| crystal | space group | system | functional | remark | result | observed |
|---|---|---|---|---|---|---|
| tetragonal BST50 (BaSrTi2O6) | P4/mmm, #123 | P4/mmm configuration, 33% heteroatomic pairs | DFT (PBEsol) | doubtful: the cells may differ in a second way, such as a distortion that only some of them made, so their differences needn't come from the stated change | density 5.673 g/cm³; mean distance to the nearest neighbour 2.119 Å | - |
| orthorhombic MnCoPtNi | Imma, #74 | -2% equibiaxial strain in (001) | DFT (PBEsol) | - | density of states within about 0.2 eV of the Fermi level 1.224 states/eV per atom; spin polarisation near the Fermi level 0.44 %; largest spin moment on one atom 2.882 μB; energy relative to the unstrained cell 15.01 meV/atom; mean in-plane stress, positive in tension -9.476 GPa | - |
| trigonal InGa2P2Sb | P3m1, #156 | - | DFT (PBE) | - | volume 25.8 Å³ per atom | - |
| orthorhombic HfZrNbN3 | Imm2, #44 | +0.8% equibiaxial strain in (001) | DFT (PBE) | - | lattice constant a 3.220 Å; lattice constant b 4.534 Å; lattice constant c 9.561 Å; density 9.627 g/cm³; mean distance to the nearest neighbour 2.247 Å; shortest distance from Hf to its first shell of neighbours 2.222 Å | - |
| orthorhombic alumina (Al2O3) | Pnnm, #58 | external pressure of 4 GPa | HSE06@PBE | - | calculated band gap 5.31 eV | Al2O3 (hR10, R-3c) at ambient pressure: band gap 8.7 eV (ceramic, >99% purity) |
| tetragonal HfAlC2 | P4/mmm, #123 | - | PET-OMAD-S (machine-learned potential) | - | bulk modulus 212 GPa | - |
| 3C-silicon carbide | - | -1.5% uniaxial deformation along [001], cell otherwise fixed | MEAM (force field) | - | lowest optical phonon at the zone centre (negative if imaginary) 1151 cm⁻¹ | - |
| SrCo6As4 | P-6m2 | - | DFT (PBE) | - | volume 13.8 Å³ per atom | - |
| rhombohedral NbAl5 | R-3c, #167 | - | PET-OMat-S (machine-learned potential) | without LO-TO splitting | highest zone-center phonon 361 cm⁻¹ | - |
| tetragonal Fe2SSe | P4/nmm, #129 | -1.5% equibiaxial strain in (001) | rev-vdW-DF2 | doubtful | volume 16.7 Å³ per atom | - |
| Sr2HfTiO6 | Fm-3m | +1.6% biaxial strain in the (001) plane | DFT (PBE) | - | electron effective mass 0.69 electron masses | - |
| tetragonal vanadyl molybdate (VMoO5) | P4/n, #85 | - | DFT (r2SCAN) | - | magnetic moment 0.14 μB per atom | - |
| orthorhombic InGaAlP3 | Imm2, #44 | at the lattice parameters of InGaAlAs3 | DFT (LDA) | - | calculated band gap 0.80 eV | - |
| orthorhombic AlB3N4 | Imm2, #44 | - | hybrid DFT (HSE06) | - | calculated smallest direct gap 4.424 eV | - |
| trigonal AgScOS | P3m1, #156 | - | MACE-MPA-0 (machine-learned potential) | - | elastic constant C44 11.12 GPa; Poisson's ratio (Hill average) 0.398; longitudinal speed of sound in a polycrystal 4.514 km/s; transverse speed of sound in a polycrystal 1.856 km/s; elastic Debye temperature 236.6 K | - |
| rhombohedral Zr6CN3 | R3, #146 | - | DFT (PBE) | - | formation energy -1.24 eV per atom | - |
| α-gallium oxide | - | - | DFT (PBE) | - | calculated band gap 2.34 eV | band gap 5.1 eV (α, corundum) |
| monoclinic HfVTe4 | P2/m, #10 | - | DFT (r2SCAN) | - | magnetic moment 0.25 μB per atom | - |
| tetragonal PdMg | P4/mmm, #123 | - | DFT (PBEsol) | - | elastic constant C13 100.9 GPa; elastic constant C33 118.2 GPa; elastic constant C44 70.49 GPa; Poisson's ratio (Hill average) 0.343; longitudinal speed of sound in a polycrystal 4.744 km/s; transverse speed of sound in a polycrystal 2.321 km/s | - |
| hexagonal lanthanum oxysulfide | - | - | PBE0 | - | calculated smallest direct gap 5.205 eV | - |
| 15R-zinc sulfide | - | -3.6% uniaxial deformation along [11-20], cell otherwise fixed | DFT (PBEsol) | - | electron effective mass 0.18 electron masses | unstrained ZnS (F-43m): electron mass 0.2 m_e (infrared cyclotron resonance in pulsed fields) |
| tetragonal In2PAs | P-4m2, #115 | external pressure of 4 GPa | DFT (PBE) | without LO-TO splitting | highest zone-center phonon 310 cm⁻¹ | - |
| cubic BiSn | Fm-3m, #225 | - | DFT (PBE) | - | volume 32.3 Å³ per atom | - |
| orthorhombic Pb4SSe3 | Imma, #74 | - | DFT (PBEsol) | - | volume 27.5 Å³ per atom | - |
| orthorhombic Cd2Zn3Se4Te | Imm2, #44 | -1.5% equibiaxial strain in (001) | DFT (PBE) | - | lattice constant a 4.165 Å; lattice constant b 4.185 Å; lattice constant c 30.74 Å; density 5.358 g/cm³; mean distance to the nearest neighbour 2.564 Å; shortest distance from Cd to its first shell of neighbours 2.662 Å | - |
| tetragonal TaNbC2 | P4/mmm, #123 | -0.75% [110] uniaxial strain | DFT (r2SCAN) | - | lattice constant a 3.154 Å; lattice constant c 4.484 Å; density 11.09 g/cm³; mean distance to the nearest neighbour 2.220 Å; shortest distance from C to its first shell of neighbours 2.220 Å; longest distance from C to its first shell of neighbours 2.242 Å | - |
| orthorhombic Mg2ZrO4 | Imma, #74 | - | DFT (PBE) | doubtful | hole mass (harmonic mean over directions) 1.711 m_e | - |
| monoclinic ScAlN2 | Cm, #8 | - | RPBE | - | formation energy -1.49 eV per atom | - |
| trigonal Ge2BiGaTe5 | P3m1, #156 | +3% uniaxial deformation along [1-100], cell otherwise fixed | DFT (LDA) | doubtful: the cells may differ in a second way, such as a distortion that only some of them made, so their differences needn't come from the stated change | density of states within about 0.2 eV of the Fermi level 0.357 states/eV per atom | - |
| cinnabar mercury telluride | - | - | DFT (PBE) | - | volume 33.8 Å³ per atom | HgTe (F-43m): volume 33.70 Å³/atom (diffraction) |
| stishovite (silica) | P4_2/mnm, #136 | +3% uniaxial deformation along [100], cell otherwise fixed | HSE06@PBE | - | calculated band gap 7.11 eV | unstrained SiO2 (P42/mnm): optical gap 8.75 eV (single crystal, 290 K, optical absorption threshold) |
| tetragonal Ta4NbC5 | I4/mmm, #139 | - | DFT (PBE) | - | density of states within about 0.2 eV of the Fermi level 0.324 states/eV per atom | - |